Simulation summary

Within LDA, a sheet of O6ReW (remark: doubtful) is found to have a density of states within about 0.2 eV of the Fermi level of 0.247 states/eV per atom.

Within GGA-PBE, defect chalcopyrite CdGa2Se4 is found to have a volume of 27 Å³ per atom. In the lab, it shows a volume of 25.28 Å³/atom (diffraction).

Within PET-OMat-S (machine-learned potential), hexagonal Al3Hf4 [P6/mmm, no. 191] is found to have a volume of 19 Å³ per atom.

cubic AgF6FeK2 [Fm-3m, no. 225] was studied in PBE+U (remark: not the ground state; doubtful), where its hole mass (harmonic mean over directions) equals 1.701 m_e.